First-principles data

hexagonal ZrO (space group P-62m) | GGA-PBEsol | DOS within ~0.2 eV of EF: 0.053 states/eV per atom | Voigt–Reuss–Hill shear modulus: 124.2 GPa | VRH-averaged elastic modulus E: 312.3 GPa | elastic constant C11: 357.0 GPa | elastic constant C12: 109.1 GPa | elastic constant C13: 158.8 GPa
SnZn4SeTe4 (space group I4/mmm, tetragonal) | PET-MAD-S 1.6 (machine-learned potential) | min. optical phonon freq. at Γ (imag. as negative): -60.26 cm⁻¹
ordered AlAs0.875Sb0.125 (space group R3, rhombohedral) | r2SCANh | photon energy at which the absorption coefficient reaches 10 μm⁻¹: 2.357 eV | power reflection coefficient at 589 nm: 39.33 % | refractive index at a wavelength of 589 nm: 4.359 | extinction coefficient at 589 nm: 0.142 | refractive index at a wavelength of 193 nm: 1.307 | extinction coefficient at 193 nm: 2.733
Ti2WAl (space group P4/mmm, tetragonal) | SCAN | DOS within ~0.2 eV of EF: 0.548 states/eV per atom | mean magnitude of the group velocity on the Fermi surface: 4.143 10⁵ m/s
Ru (ruthenium) (space group Fm-3m, cubic), under biaxial strain of -1% in the (111) plane | MACE-MPA-0 (machine-learned potential) | volume per atom: 13.8 Å³/atom; vs expt.: unstrained Ru (P63/mmc): volume 13.57 Å³/atom (diffraction)
Ge3Si3C4 (space group R3m) | MN15-L | DOS within ~0.2 eV of EF: 0.206 states/eV per atom
WAg12 (space group Im-3, cubic) | LDA (remark: doubtful: it includes the strain energy of another functional's geometry) | heat of formation: 0.34 eV atom⁻¹
NbMoPtAl5 (space group Pmm2, orthorhombic) | GGA-PBEsol | θD from the mean sound velocity: 475.3 K